Simulation summary

| crystal | space group | system | functional | result | measured |
|---|---|---|---|---|---|
| WSiO4 | F-43m | external pressure of 1.5 GPa | DFT (PBEsol) | cell volume per atom 22 Å³ per atom | - |
| AgCl | F-43m | +2% uniaxial strain along [110] | GW (G₀W₀@PBE) | calculated lowest direct bandgap 2.790 eV | unstrained AgCl (Fm-3m): smallest direct gap = 5.15 eV |
| ordered GaSe0.75S0.25 | P3m1 | - | PET-MAD-S 1.6+D3(BJ) (machine-learned potential) | formation energy -0.7 eV per atom | - |
| orthorhombic HgO | - | - | HSE06@PBE | calculated band gap 2.2 eV | band gap = 2.19 eV (photoconductivity) |
| ordered SnSSe0.5Te0.5 | P3m1 | +1.12% [11-20]/[1-100] shear strain | PBE+D3(BJ) | nearest-neighbor distance averaged over all atoms 2.689 angstrom; minimum first-shell distance around Te 2.919 angstrom; longest Te–neighbour distance in the first coordination sphere 2.923 angstrom | - |
| PtNiAl3 | P3m1 | external pressure of 8 GPa | r2SCAN meta-GGA | relative change in volume ΔV/V0 -4.579 % | - |
| TbCo3As | P4/nmm | - | DFT (PBE) | lattice parameter a 5.544 angstrom; c-axis lattice parameter 4.945 angstrom | - |
| LiFe5O4F8 | Cmmm | - | PBE+U | formation energy -2.4 eV per atom | - |
| ordered Hf0.5Zr0.5SnS4 | Pm | +2% (001) biaxial strain | HSE06+D3(BJ)-ATM | calculated lowest direct bandgap 1.961 eV | - |
| K3Sb | P6_3/mmc | - | r2SCAN meta-GGA | cell volume per atom 43 Å³ per atom | volume = 42.02 Å³/atom (diffraction) |
| YSc2InN4 | P2/m | +1.5% (001) biaxial strain | LAK | strain energy per atom 7.313 meV atom⁻¹; average in-plane stress (σxx + σyy)/2 (tensile > 0) 6.257 GPa | - |
| MnCu5 | P2/m | - | DFT (PBEsol) | magnetization M 0.6 μ_B/atom | - |
| HfTaNbC3 | P-3m1 | P-3m1 atomic arrangement with 33% mixed pairs | DFT (PBE) | formation energy -0.8 eV per atom | - |
| Sb4Se3Te3 | - | sheet, -3% biaxial strain in its plane | HSE06@PBE | calculated band gap 0.6 eV | - |
| MgCu2O3 | P3m1 | - | MACE-MPA-0 (machine-learned potential) | cell volume per atom 12 Å³ per atom | MgCu2O3 (Pmmn): volume = 9.94 Å³/atom (diffraction) |
| In2GaN3 | P-3m1 | +2.25% biaxial (10-10) strain at constant perpendicular cell length | DFT-LDA | lowest zone-center optical phonon frequency (negative if imaginary) -103.5 1/cm | - |
| CuBr | P63/mmc | - | SevenNet-0 (machine-learned potential) | formation energy -0.3 eV per atom | CuBr (F-43m): formation enthalpy = -104.6 kJ/mol (298 K) |
| ordered In0.5Al0.5P | R3m | -2% (0001) biaxial strain | DFT (PBE) | lattice parameter a 3.969 angstrom; c-axis lattice parameter 80.45 angstrom; ρ_calc 3.700 g/cm^3; nearest-neighbor distance averaged over all atoms 2.429 angstrom; minimum first-shell distance around In 2.502 angstrom; longest In–neighbour distance in the first coordination sphere 2.575 angstrom | - |
| Al3Ga3As4Bi2 | Cm | - | DFT (PBE) | formation energy -0.2 eV per atom | - |
| MgCu2-type DyAl2 | - | - | DFT (PBEsol) | cell volume per atom 20 Å³ per atom | - |
| Rb2PdCl4 | P4/mmm | - | MACE-MPA-0 (machine-learned potential) | lowest zone-center optical phonon frequency (negative if imaginary) 57.57 1/cm | - |
| Co2OS | P-6m2 | external pressure of 10 GPa | DFT (PBEsol) | lattice parameter a 2.987 angstrom; c-axis lattice parameter 4.969 angstrom; ρ_calc 7.175 g/cm^3; nearest-neighbor distance averaged over all atoms 2.125 angstrom; minimum first-shell distance around S 2.124 angstrom; longest S–neighbour distance in the first coordination sphere 2.124 angstrom | - |
| BaAl2ZrO6 | R32 | - | r2SCAN meta-GGA | formation energy -3.2 eV per atom | - |
| Mg3Cu3S5Se | P3m1 | - | PET-OMat-S (machine-learned potential) | bulk modulus B0 62 GPa | - |